Simulation summary

* In2GaAlN4 in P3m1: DFT (PBEsol) volume 13.2 Å³/atom
* AlGaIn2P4 in R3m, +1.2% uniaxial strain parallel to [11-20]: PET-MAD-S 1.6+D3(BJ) (machine-learned potential) volume 22.8 Å³/atom
* zinc metaphosphate (ZnP2O6) in C2/c: MACE-MPA-0 (machine-learned potential) volume 12.1 Å³/atom; vs measured: volume 11.31 Å³/atom (diffraction)
* Ga3In2P2As3 in Imm2, at 1 GPa: DFT (PBEsol) volume 23.4 Å³/atom
* GeSi7 in Amm2, at 1.5 GPa: DFT (PBEsol) volume 20.0 Å³/atom
* Au3Fe3O8 in R32: CHGNet 0.3.0 (machine-learned potential) volume 13.3 Å³/atom
* InCd2PO2 in I4/mmm: DFT (PBEsol) volume 17.2 Å³/atom
* Cd2SiGeO6 in R-3: PET-OMat-S (machine-learned potential) volume 10.2 Å³/atom
* WTiS2Se2 in P3m1, at 1.5 GPa: GFN1-xTB (tight binding) volume 16.9 Å³/atom
* HfCrN2 in P-6m2: DFT (PBEsol) volume 9.9 Å³/atom
* HfFeBaO4 in I4mm: PET-OMat-S (machine-learned potential) volume 14.2 Å³/atom
* RuWC2 in P3m1: DFT (PBEsol) volume 12.1 Å³/atom
* hexagonal close-packed aluminum, initial structure: hcp: SevenNet-l3i5 (machine-learned potential) volume 16.5 Å³/atom; vs measured: Al (Fm-3m): volume 16.60 Å³/atom (diffraction)
* SnNb2O6 in P-3m1, at 6 GPa: DFT (r2SCAN) volume 11.0 Å³/atom; vs measured: SnNb2O6 (C2/c) at ambient pressure: volume 12.87 Å³/atom (diffraction)
* AgAu in P63/mmc: DFT (PBEsol) volume 20.1 Å³/atom
* Mo2TaSi6 in C222: PET-OMat-S (machine-learned potential) volume 13.9 Å³/atom
* SnPdTh in F-43m: r2SCAN+rVV10 volume 25.7 Å³/atom
* In2PAs in P3m1: WC volume 27.1 Å³/atom
* PtSnTe4 in P2/m, biaxial ε_∥ = -2%, (010) plane: DFT (LDA) volume 26.2 Å³/atom
* Ti3NbSi4 in Pmmm: PET-OMat-S (machine-learned potential) volume 15.1 Å³/atom
* wurtzite cadmium sulfide: MACE-MPA-0 (machine-learned potential) volume 26.3 Å³/atom; vs measured: volume 25.12 Å³/atom (diffraction)
* Al3GaSb4 in P-43m, +2% biaxial strain in the (001) plane: DFT (PBE) volume 31.1 Å³/atom
* GeSi3 in P-6m2, biaxial ε_∥ = +0.75%, (11-20) plane: GFN1-xTB (tight binding) volume 22.8 Å³/atom
* Au2P3 in C2/m, +4.5% uniaxial strain parallel to [001]: DFT (PBEsol) volume 18.8 Å³/atom; vs measured: unstrained Au2P3 (C2/m): volume 18.77 Å³/atom (diffraction)
* Mo2S2SeTe in P3m1, biaxial ε_∥ = +1.2%, (0001) plane: PET-OMat-S+D3(BJ) (machine-learned potential) volume 19.8 Å³/atom
* TiS2 in P-3m1, +1% biaxial strain in the (0001) plane: GFN1-xTB (tight binding) (remark: doubtful: it relaxed to a cell whose proportions differ from the given one's by over 8%) volume 17.5 Å³/atom; vs measured: unstrained TiS2 (P-3m1): volume 18.96 Å³/atom (diffraction)
* Al2B2N3As in Pmm2, at 4 GPa: rVV10 volume 12.8 Å³/atom
* CdHg4Se5 in Imm2: DFT (PBEsol) volume 28.9 Å³/atom
* Mg6S3Te2Se in P31m: DFT (LDA) volume 25.7 Å³/atom
* lead hafnate (PbHfO3) in I4/m: DFT (PBE) volume 17.8 Å³/atom; vs measured: PbHfO3 (Pbam): volume 14.10 Å³/atom (100 K, diffraction)
* Ti2Co2GeSi in P-6, -1.5% uniaxial strain along [0001]: DFT (PBEsol) volume 12.9 Å³/atom
* WVN2 in Pmm2: DFT (r2SCAN) volume 9.4 Å³/atom